Task: estimate the PBEsol result for a bismuth atom occupying a tellurium lattice site in TlHgKTe (F-43m) (1 in every 8 substituted).
Answer: substitutional energy 1.55 eV

Q: What does PBEsol give for a neutral selenium vacancy (4-fold site) in BiBaSe3 (P-1) (30-atom simulation cell)?
A: The theoretical widest DOS gap near the Fermi level E_F is 0.842 eV and the theoretical HOMO-LUMO energy gap ΔE_HL is 0.842 eV.
In experiments on undoped BiBaSe3 (orthorhombic BiBaSe3 type, P212121), the band gap is 0.9 eV (powder, 300 K, diffuse reflectance).

Task: estimate the N12 result for Zn4Pt2La3 (C2/m).
Answer: density of electronic states g(E) within roughly 0.4 eV on either side of the Fermi level 0.828 states/eV per atom

Q: What does HSE06 give for the (100) surface of Fe2Ir5Ni2 (C2/m) (10.5 Å film) (remark: not the ground state)?
A: The magnetic moment per atom is 1.28 μB/atom.